- β-HgS [F-43m], +2% biaxial strain in the (001) plane: Stillinger-Weber (force field) volume 25.5 Å³/atom; vs experiment: unstrained HgS (F-43m): volume = 25.05 Å³/atom (diffraction)
- SnGeSi6 [Cm]: hybrid DFT (HSE06) volume 22.0 Å³/atom
- Pb4CdSTe4 [R-3m, no. 166], (0001) in-plane biaxial strain of +0.8%: DFT (LDA) volume 30.2 Å³/atom
- TiNbRu3Ga [Amm2, no. 38], -1.5% [001] uniaxial strain: DFT (PBEsol) volume 14.2 Å³/atom
- SbScO3 [R3m, no. 160]: CHGNet 0.3.0 (machine-learned potential) volume 15.6 Å³/atom
- PtAl [Pmmn, no. 59]: hybrid DFT (HSE06) volume 14.8 Å³/atom
- MgZr3N [Pm-3m, no. 221]: DFT (LDA) volume 17.6 Å³/atom
- Cd6S2SeTe3 [P3m1, no. 156]: DFT (PBEsol) volume 29.8 Å³/atom
- ordered Ga0.25Al0.75As0.25Sb0.75 [R3m, no. 160]: PET-OMAD-S (machine-learned potential) volume 27.4 Å³/atom
- CaZn2GaSi [I-4m2, no. 119]: DFT (r2SCAN) volume 18.2 Å³/atom
- ordered ZrW0.5Mo0.5 [P4mm, no. 99]: PET-OMat-S (machine-learned potential) volume 19.2 Å³/atom
- BaHfSbP [Cm, no. 8]: SevenNet-l3i5 (machine-learned potential) volume 28.6 Å³/atom
- ordered Mg0.75Zn0.25O [Pmmm, no. 47], at 8 GPa: BLYP volume 9.6 Å³/atom
- CuTaO3 [C2/m]: r²SCAN+D3(BJ) volume 13.4 Å³/atom
- Cu3AgCl4 [I-42m]: DFT (PBEsol) volume 20.0 Å³/atom
- Cs2PbBr4 [C2/m], -2% biaxial strain in the (010) plane: DFT (r2SCAN) volume 39.5 Å³/atom
- ordered AgInTe0.5S1.5 [C2, no. 5]: DFT (r2SCAN) volume 26.7 Å³/atom
- Ta2NbGa2 [P4/mbm]: MS-PBEl volume 16.4 Å³/atom
- Pb3GeS3Se [Pmmm]: HSEsol volume 24.8 Å³/atom
- Pb6HgSe3Te4 [R3m, no. 160]: DFT (PBEsol) volume 39.9 Å³/atom
- Sc4HfCd [P4/mmm, no. 123]: DFT (r2SCAN) volume 23.4 Å³/atom
- ordered Ga0.2Sc0.6In0.2N [Imm2, no. 44]: hybrid DFT (HSE06) volume 11.2 Å³/atom
- alpha-PtO2 [P6_3mc, no. 186], (0001) in-plane biaxial strain of +1%: DFT (LDA) volume 11.2 Å³/atom
- Ta2WRu [F-43m]: PET-OMAD-S (machine-learned potential) volume 15.9 Å³/atom
- TaZrCN [R3m]: hybrid DFT (HSE06) volume 11.5 Å³/atom
- BaPb3S4 [Cmmm, no. 65], -0.8% [010] uniaxial strain: PET-MAD-S 1.6 (machine-learned potential) volume 28.2 Å³/atom
- MgCN2 [P6_3/mmc, no. 194]: DFT (LDA) volume 10.6 Å³/atom
- AlBAs2 [P-4m2]: DFT (PBEsol) volume 18.0 Å³/atom
- V2Cr3 [I4/mmm, no. 139], (110) in-plane biaxial strain of +0.5%: DFT (PBEsol) volume 11.8 Å³/atom
- ordered In0.25Ga0.75As0.5Sb0.5 [R3m, no. 160], (11-20) in-plane biaxial strain of -3%: hybrid DFT (HSE06) volume 26.3 Å³/atom
- BaCuSn3 [I4mm, no. 107]: r²SCAN+SOC volume 26.9 Å³/atom
- ordered Ga0.25Al0.75As0.5Sb0.5 [P3m1, no. 156]: MS-B86bl volume 26.6 Å³/atom